Calculated properties

Task: estimate the AM05 result for Hf2GeSiO8 (I-4).
Answer: effective mass of electrons 1.19 mₑ

Q: What does HSE06 hybrid DFT give for a two-dimensional (2D) nanosheet of ordered InSe0.5S0.5 (2L, θ = 180°, Se atop In) (remark: doubtful)?
A: The conduction band minimum below the vacuum level is 4.48 eV.

Q: What does DFT-LDA give for a two-dimensional (2D) nanosheet of ZrSeTe (remark: doubtful)?
A: The work function Φ is 5.07 eV.

Q: What does r²SCAN+D3(BJ) give for a two-dimensional (2D) nanosheet of GaSe (2L, parallel, top-layer Se over bottom-layer Ga)?
A: The conduction band minimum below the vacuum level is 3.66 eV.

Task: estimate the DFT (PBEsol) result for cubic ZrSrO3.
Answer: cell volume per atom 14.1 Å³/atom
In experiments on ZrSrO3 (Pnma), the volume is 13.79 Å³/atom (diffraction).

Task: estimate the r2SCAN meta-GGA result for W2Ti2CN (Imm2).
Answer: crystallographic density D_x 10.86 g/cc, ⟨d_NN⟩ 2.055 Å, a 4.187 Å, cell length b 4.291 Å, length of lattice vector c 8.333 Å and W–neighbour distance averaged over the 3 closest atoms 2.101 Å

Q: What does PET-OMAD-S (machine-learned potential) give for Cr3Si-type Nb3Sb?
A: The cell volume per atom is 18.0 Å³/atom.
Experimentally, it has a volume of 18.19 Å³/atom (diffraction).

Task: estimate the r²SCAN+rVV10 result for a sheet of MoS2 (two layers, turned 180°, S over S).
Answer: IP 5.88 eV

Task: estimate the DFT (PBE) result for In4P2SbAs (P-4m2) (1 + 1 superlattice).
Answer: bulk modulus K 49 GPa

Task: estimate the DFT (PBE) result for rock-salt MgSe (Fm-3m).
Answer: cell volume per atom 21.4 Å³/atom

Q: What does DFT (PBEsol) give for TaC (P6_3mc)?
A: The formation energy from the elements is -0.03 eV atom⁻¹.
As measured, TaC (NaCl type, Fm-3m) has a formation enthalpy of -34.2 kcal/mol (298 K).

Q: What does DFT (PBEsol) give for Sn4TeSSe2 (P4/mmm) (superlattice with 3/3 periodicity)?
A: The formation energy from the elements is -0.42 eV atom⁻¹.

Task: estimate the revPBE result for a two-dimensional (2D) nanosheet of MoSeTe (remark: doubtful).
Answer: conduction band minimum below the vacuum level 4.09 eV

Task: estimate the MACE-MPA-0 (machine-learned potential) result for RbYbSSe (R3m).
Answer: shear modulus (VRH average) 6.67 GPa, isotropic Young's modulus in the Voigt–Reuss–Hill (VRH) scheme 18.33 GPa, C11 33.11 GPa, C12 18.34 GPa, C13 20.58 GPa and C33 33.52 GPa

Task: estimate the DFT-LDA result for MoNbS4 (Cm) (remark: doubtful: it includes the strain energy of another functional's geometry).
Answer: formation energy from the elements -1.26 eV atom⁻¹

Task: estimate the SCAN result for Mo2Ta2CN (P2/m).
Answer: N(E) within ~0.4 eV of E_F 0.468 states/eV per atom

Task: estimate the DFT (PBE) result for ordered Cs0.5Rb0.5O (Pmmn) (superlattice with 3/3 periodicity).
Answer: orientationally averaged effective hole mass (harmonic average) 2.831 mₑ

Task: estimate the SCAN result for ZrClF (P6_3/mmc) (remark: doubtful: it includes the strain energy of another functional's geometry).
Answer: formation energy from the elements -2.00 eV atom⁻¹

Task: estimate the DFT (PBE) result for α-ZrSi (Pnma) (remark: doubtful: the average over energy may be far from the value at the Fermi level itself, and can even change the other way).
Answer: N(E) within ~0.4 eV of E_F 0.305 states/eV per atom

Q: What does PET-OMAD-S (machine-learned potential) give for PtPdTe2 (P2_1/m)?
A: The cell volume per atom is 22.2 Å³/atom.

Task: estimate the r2SCAN meta-GGA result for Pt2Ni2GeSi3 (Pm) (superlattice with 1/1 periodicity).
Answer: N(E) within ~0.4 eV of E_F 0.306 states/eV per atom

Q: What does DFT-LDA give for a two-dimensional (2D) nanosheet of Cr2S2Se (remark: doubtful: the cells may be in different spin or electronic states, so their differences needn't come from the stated change)?
A: The work function Φ is 5.31 eV.

Q: What does DFT (PBEsol) give for Cr3Si-type HgZr3?
A: The calculated bandgap is 0.00 eV.

Task: estimate the DFT (PBE) result for NbScO4 (Cmmm).
Answer: cell volume per atom 12.1 Å³/atom

Task: estimate the SevenNet-0 (machine-learned potential) result for Ta2LuLaO8 (C2) (superlattice with 1/1 periodicity).
Answer: cell volume per atom 13.0 Å³/atom

Q: What does PET-OMAD-S (machine-learned potential) give for Pd2GeSi (Pmc21)?
A: The θ_D from the mean sound velocity is 333.9 K.

Task: estimate the DFT (PBE) result for Ga3AsSb2 (P3m1).
Answer: formation energy from the elements -0.20 eV atom⁻¹

Q: What does DFT (PBEsol) give for NbO2F (P4/mmm)?
A: The crystallographic density D_x is 3.959 g/cc, the ⟨d_NN⟩ is 1.953 Å, the a is 3.849 Å, the length of lattice vector c is 4.074 Å and the Nb–neighbour distance averaged over the 6 closest atoms is 1.962 Å.
Experiment gives NbO2F (cubic, Pm-3m) a density of 4 g/cm³ (298 K).

Q: What does PET-OMat-S (machine-learned potential) give for wurtzite AlP (P63mc)?
A: The cell volume per atom is 20.9 Å³/atom.

Q: What does r2SCAN meta-GGA give for GaAlIn2As4 (Pm) (superlattice with 3/3 periodicity)?
A: The calculated bandgap is 0.71 eV.

Q: What does PET-OMat-S (machine-learned potential) give for W2VNbGe4Si4 (Pmmm) (superlattice with 1/1 periodicity)?
A: The cell volume per atom is 14.7 Å³/atom.

Task: estimate the DFT (PBEsol) result for GaInPAs (Pmm2) (superlattice with 3/3 periodicity).
Answer: cell volume per atom 24.0 Å³/atom